{"formula": "CuGa2AsS2", "sg": "I-4m2", "xc": "r2SCAN meta-GGA", "average sound velocity vm [km/s]": 3.24, "fastest elastic wave speed in any crystal direction [km/s]": 5.68, "min. single-crystal sound speed (all directions) [km/s]": 2.35, "acoustic impedance Z (polycrystal) [MRayl]": 25.2, "κ_min (Cahill, 300 K) [W m⁻¹ K⁻¹]": 0.77}
{"formula": "Ti3Nb2Mo", "sg": "P2_1/m", "xc": "r2SCAN meta-GGA", "formation energy [eV atom⁻¹]": -0.03}
{"formula": "ZrVO4", "sg": "P2/c", "xc": "Boltzmann equation in r2SCAN", "remark": "without scattering by spins", "highest-to-lowest directional ratio of lattice thermal conductivity κl at 300 K obtained by solving the BTE with r2SCAN force constants": 1.71, "κ_lat along the lowest-conductivity axis (T = 300 K, BTE, r²SCAN) [W m⁻¹ K⁻¹]": 6.31, "κl,avg at T = 300 K (r²SCAN) [W m⁻¹ K⁻¹]": 8.77}
{"formula": "Na3B7O12", "sg": "P-1", "xc": "r2SCAN meta-GGA", "r2SCAN-BTE phonon thermal conductivity at 300 K, maximised over all directions [W m⁻¹ K⁻¹]": 2.26}
{"formula": "BaCdOTe", "sg": "P6_3mc", "xc": "r2SCAN meta-GGA", "net spin moment [μB/atom]": 0.00}
{"formula": "InGa2Sb3", "sg": "Cc", "xc": "r2SCAN+rVV10", "r2SCAN-BTE phonon thermal conductivity at 300 K, maximised over all directions [W m⁻¹ K⁻¹]": 14.14}
{"formula": "Li5BiO5", "sg": "C2/m", "xc": "r2SCAN meta-GGA", "volume per atom [Å³ per atom]": 10.5, "lab value": "Li5BiO5 (Cm): volume 10.52 Å³/atom (diffraction)"}
{"formula": "SrAl2S4", "sg": "R-3m", "xc": "r2SCAN+rVV10", "formation energy [eV atom⁻¹]": -1.46}
{"formula": "YFe2Ge2", "sg": "I4/mmm", "case": "gap: HSE06, wavelength: 365, period: 100, width: 30, height: 150", "xc": "Meep, on r2SCAN", "WGP ER (λ = 365 nm) [dB]": 25.5, "pass-axis transmittance of the wire grid at 365 nm [%]": 65}
{"formula": "LiNi4Zn8", "sg": "I4/mmm", "xc": "r2SCAN meta-GGA", "B0 [GPa]": 106}
{"formula": "Sc2RhAl", "sg": "Fm-3m", "case": "spin-orbit: if heavy", "xc": "anisotropic Eliashberg theory in r2SCAN", "r2SCAN superconducting critical temperature from the anisotropic Eliashberg equations with any spin–orbit coupling (SOC) correction applied [K]": 0.1}
{"formula": "Co4Ni3(12-30) surface", "sg": "P6_3/m", "xc": "r2SCAN+rVV10", "surface energy σ [J m-2]": 2.69}
{"formula": "MgNi4O8", "sg": "R-3m", "case": "element: Ni", "xc": "PBEsol+U+V", "mean U_LR [eV]": 9.44, "metal–ligand Hubbard ⟨V⟩ (LR) [eV]": 1.19, "d character of the VBM (PBEsol+U+V) [%]": 17}
{"formula": "ZnIn2Se4", "sg": "I-4", "xc": "HSE06 hybrid DFT", "volume per atom [Å³ per atom]": 27.7, "lab value": "volume 26.60 Å³/atom (diffraction)"}
{"formula": "Ca2CeO4", "sg": "Pbam", "xc": "a photodiode's simulation (drift-diffusion, with HSE06's gap and AMSET on r2SCAN's bands)", "QE (λ = 266 nm) [%]": 95}
{"formula": "CrV2Te4", "sg": "Cm", "xc": "r2SCAN meta-GGA", "net spin moment [μB/atom]": 1.15}
{"formula": "Ag2MgSiTe4", "sg": "I-4", "xc": "DD-RSH-CAM with spin-orbit coupling", "computed energy gap [eV]": 1.90}
{"formula": "Pd2In3", "sg": "P-3m1", "xc": "r2SCAN+rVV10", "computed energy gap [eV]": 0.00}
{"formula": "LuCuO3", "sg": "Pnma", "xc": "r2SCAN+U+rVV10", "net spin moment [μB/atom]": 0.00}
{"formula": "Mo2TeSe3", "sg": "P3m1", "xc": "G₀W₀@r2SCAN", "fast impact-ionisation onset E_onset (electrons, G0W0) [eV]": 3.34, "computed G₀W₀ bandgap Eg entering the impact ionisation rates [eV]": 1.05, "onset of fast hole impact ionization (II) in one-shot GW [eV]": 3.6, "one-shot GW lifetime of electrons 15 eV above the bottom of the conduction band [fs]": 0.52, "lab value": "Mo2TeSe3 (alloy, P63/mmc): optical gap 1.42 eV (1 layer, photoluminescence peak)"}
{"formula": "Ba2MgAs2(130) surface", "sg": "Ibam", "xc": "r2SCAN+rVV10", "surface energy σ [J m-2]": 0.71}
{"formula": "GaSiO3", "sg": "I4_1/a", "case": "ISPIN = 1", "xc": "r2SCAN meta-GGA", "volume per atom [Å³ per atom]": 15.7}
{"formula": "MoTe2O7", "sg": "P2_1/c", "xc": "r2SCAN+rVV10 with independent particles and HSE06's gap, at long wavelengths", "zero-frequency birefringence at the independent-particle level": 0.091, "index of refraction n(λ → ∞) at the independent-particle level": 2.19}
{"formula": "orthorhombic perovskite YScO3", "xc": "r2SCAN meta-GGA", "maximum over directions of the r2SCAN lattice thermal conductivity (LTC) at 300 K [W m⁻¹ K⁻¹]": 3.72}